Q: What does r2SCAN+U give for Mo9O26 [P2/c]?
A: The modulus of rigidity is 50 GPa and the modulus of elasticity is 128 GPa.

Task: estimate the r²SCAN result for thortveitite-type In2Ge2O7 [C2/m].
Answer: V/N 13.0 Å3/atom
Measurements on it find a volume of 12.73 Å³/atom (300 K, diffraction).

Task: estimate the r²SCAN result for Cu3Au-type InMg3.
Answer: modulus of rigidity 25 GPa and modulus of elasticity 62 GPa

Q: What does r²SCAN give for intermetallic Mn4GaAl [P-1]?
A: The formation energy from the elements is -0.19 eV/atom.

Q: What does HSE06, as a correction to r2SCAN+rVV10 give for a (1 0 0)-oriented Cl4Hg3O surface [P213] (remark: about 0.5 eV more on a face of like energy)?
A: The HSE06 ionisation potential (IP) is 7.95 eV and the E_vac − EC (HSE06) is 5.22 eV.

Q: What does r2SCAN+U give for Al7W8ReO32 [P1]?
A: The net spin moment is 0.00 μB/atom.

Task: estimate the HSE result for the magnesium vanadium oxide Mg5VO6 [C2/m].
Answer: V/N 9.4 Å3/atom

Q: What does r²SCAN give for a (0 1 1)-oriented intermetallic Hf3V2Ga6 surface [Pmmn]?
A: The surface energy σ is 1.76 J/m2.

Task: estimate the r2SCAN+rVV10 result for CrTi3Se8 [R-3m] (remark: the magnetic order is undecided).
Answer: net spin moment 0.00 μB/atom

Task: estimate the r²SCAN result for Zr5Sb3O [P63/mcm].
Answer: formation energy from the elements -1.22 eV/atom

Q: What does HSE give for Rb3SbSe3 [P213]?
A: The calculated minimum direct energy gap is 3.17 eV and the calculated electronic band gap Eg with SOC included is 3.04 eV.

Task: estimate the r²SCAN result for a (10-12)-oriented intermetallic SrMg2Bi2 surface [P-3m1].
Answer: surface energy σ 0.56 J/m2

Q: What does HSE give for LaO9P3 [C2221]?
A: The calculated Eg is 7.55 eV.

Q: What does r²SCAN give for a (1 1 0)-oriented one-dimensional long-period superstructure Cu3Pd surface [P4/mmm]?
A: The surface energy σ is 1.83 J/m2.

Task: estimate the r²SCAN result for intermetallic Y2Cu3Al5 [Ibam].
Answer: bulk elastic modulus 96 GPa

Task: estimate the a search for hops corrected in HSE06 (with a learned potential, which alone relaxed some or all structures) result for Ca3O12Si3Y2 [Pnma] (ion: Cu, by: interstitial, directions: 1).
Answer: HSE06 diffusion barrier for interstitial copper along the most favourable path 0.806 eV